{"compound": "orthorhombic Pb₄SSe₂Te", "space_group": "Cccm", "method": "PET-MAD-S 1.6 (machine-learned potential)", "aggregate shear-wave velocity VS [km/s]": 1.668, "Debye temperature from elastic constants [K]": 177.8}
{"compound": "BaNiCu2", "space_group": "R-3m", "method": "r2SCAN meta-GGA", "theoretical bandgap [eV]": 0.00}
{"compound": "orthorhombic Au₂Cu₃NiSn₂", "space_group": "Amm2", "method": "r2SCAN meta-GGA", "volume per atom [Å³/atom]": 15.7}
{"compound": "tetragonal CsLaPb₂O₆", "space_group": "P4/mmm", "method": "DFT (PBEsol)", "electronic DOS in a window of about ±0.2 eV centered on the Fermi energy [states/eV per atom]": 0.220}
{"compound": "trigonal Co₆PtGe₄", "space_group": "P3m1", "system": "biaxially strained by -1.5% in the (0001) plane", "method": "r2SCAN meta-GGA", "remark": "doubtful", "energy relative to the unstrained structure [meV per atom]": 5.267, "half-trace of the in-plane stress tensor (compression negative) [GPa]": -4.355}
{"compound": "post-aragonite CaCO₃", "system": "at 6 gigapascals", "method": "PET-MAD-S 1.6 (machine-learned potential)", "volume per atom [Å³/atom]": 9.8, "lab value": "CaCO3 (R-3c) at ambient pressure: volume = 12.25 Å³/atom (295 K, diffraction)"}
{"compound": "Ti2Nb2RuAl7", "space_group": "Imm2", "method": "PET-OMat-S (machine-learned potential)", "volume per atom [Å³/atom]": 15.8}
{"compound": "trigonal Hg₃Zn₅S₆Te₂", "space_group": "P3m1", "system": "[0001] axis strained uniaxially by -1%", "method": "r2SCAN meta-GGA", "energy relative to the unstrained structure [meV per atom]": 0.683, "tension-positive uniaxial stress [GPa]": -0.908}
{"compound": "tetragonal CePtSi", "space_group": "I4₁md", "system": "at 3 gigapascals", "method": "r2SCAN meta-GGA", "volume change [%]": -2.236}
{"compound": "tetragonal Cr₄TlGa", "space_group": "P4/nmm", "method": "r2SCAN meta-GGA", "remark": "doubtful: the cells may be in different spin or electronic states, so their differences needn't come from the stated change", "ρ [g/cc]": 9.197, "mean nearest-neighbour distance [Å]": 2.578, "lattice constant a [Å]": 3.099, "c lattice constant [Å]": 18.13, "average distance from the Tl site to its 14 nearest neighbors [Å]": 2.962}
{"compound": "monoclinic LiMnS₂", "space_group": "C2/m", "system": "at 6 gigapascals", "method": "DFT (PBEsol)", "lattice constant a [Å]": 5.816, "b lattice parameter [Å]": 3.286, "c lattice constant [Å]": 5.579, "ρ [g/cc]": 3.925, "mean nearest-neighbour distance [Å]": 2.323, "average distance from the Mn site to its 6 nearest neighbors [Å]": 2.292}
{"compound": "rhombohedral AsCl₃", "space_group": "R3̄", "system": "at 6 gigapascals", "method": "evGW0@PBEsol", "theoretical smallest direct gap [eV]": 5.112}
{"compound": "β-RbCrCl₃", "method": "MS-B86bl", "largest single-site spin moment (m_max) [Bohr magnetons]": 3.755}
{"compound": "tetragonal UPt₂In", "space_group": "I4/mmm", "method": "r2SCAN meta-GGA", "net magnetization [μ_B/atom]": 0.00}
{"compound": "orthorhombic Sr₂CuF₆", "space_group": "Cmce", "system": "[100] axis strained uniaxially by +0.5%", "method": "HSE06 hybrid DFT", "net magnetization [μ_B/atom]": 0.11}
{"compound": "hexagonal NbS", "space_group": "P6̄m2", "system": "[11̄00] axis strained uniaxially by +1.5%", "method": "rev-vdW-DF2", "volume per atom [Å³/atom]": 15.8, "lab value": "unstrained NbS (P-6m2): volume = 15.55 Å³/atom (diffraction)"}
{"compound": "orthorhombic MnPd₁₁", "space_group": "Immm", "method": "DFT (PBEsol)", "remark": "not the ground state", "lowest q = 0 optical phonon frequency ν_opt (minus sign if imaginary) [cm^-1]": 87.70}
{"compound": "monoclinic Pb₂MgZnSe₄", "space_group": "Pm", "method": "HSE06 hybrid DFT", "theoretical bandgap [eV]": 2.11}
{"compound": "tetragonal NbRh₂Zn", "space_group": "I4/mmm", "method": "DFT-LDA", "remark": "doubtful: it includes the strain energy of another functional's geometry", "formation enthalpy [eV atom⁻¹]": -0.53}
{"compound": "monoclinic Cu₂CdGeS₄", "space_group": "C2", "method": "r2SCAN meta-GGA", "relative energy E_rel (reference: I4̄2m ordering) [meV per atom]": 15.59}
{"compound": "VHf2NbO8", "space_group": "Cmm2", "method": "LDA+U", "largest single-site spin moment (m_max) [Bohr magnetons]": 1.825}
{"compound": "orthorhombic CaPb₂Te₃", "space_group": "Immm", "system": "[010] axis strained uniaxially by -1%", "method": "DFT (PBEsol)", "theoretical smallest direct gap [eV]": 1.290}
{"compound": "Cu5Al6", "space_group": "Immm", "system": "on the lattice of Pt5Al6", "method": "HSE06 hybrid DFT", "theoretical bandgap [eV]": 0.00}
{"compound": "Be2Si", "space_group": "Fm-3m", "method": "r2SCAN meta-GGA", "ρ [g/cc]": 2.075, "mean nearest-neighbour distance [Å]": 2.288, "lattice constant a [Å]": 5.285, "average distance from the Be site to its 4 nearest neighbors [Å]": 2.288}
{"compound": "Pt3ZrTeSe7", "space_group": "P3m1", "system": "at 1 GPa", "method": "rev-vdW-DF2", "electronic DOS in a window of about ±0.4 eV centered on the Fermi energy [states/eV per atom]": 0.317}
{"compound": "orthorhombic SrNdPd₂As₂", "space_group": "Imm2", "method": "HSE06 hybrid DFT", "net magnetization [μ_B/atom]": 0.50}
{"compound": "orthorhombic MgIn₂AlSn₂", "space_group": "Ibam", "method": "DFT (PBEsol)", "formation enthalpy [eV atom⁻¹]": -0.01}
{"compound": "tetragonal Hf₂Pd₃Ag", "space_group": "P4mm", "method": "r2SCAN meta-GGA", "formation enthalpy [eV atom⁻¹]": -0.69}
{"compound": "CuNi2In", "space_group": "I-4m2", "system": "on the lattice of PtNi2In", "method": "r2SCAN+rVV10", "net magnetization [μ_B/atom]": 0.00}
{"compound": "C18H8N4O2", "space_group": "C2/m", "system": "at 2 GPa", "method": "HSE06+D3", "remark": "doubtful", "electron band mass [mₑ]": 1.25}
{"compound": "B19 TiPt", "space_group": "Pmma", "system": "+3% uniaxial strain along [010]", "method": "DFT (PBEsol)", "electronic DOS in a window of about ±0.2 eV centered on the Fermi energy [states/eV per atom]": 1.153, "Fermi-surface average of vF [10⁵ m/s]": 2.851, "energy relative to the unstrained structure [meV per atom]": 12.97, "tension-positive uniaxial stress [GPa]": 8.498}
{"compound": "cubic VRu₇", "space_group": "Fm3̄m", "system": "keeping the VNi₇ lattice", "method": "r2SCAN meta-GGA", "bulk modulus B0 [GPa]": 814}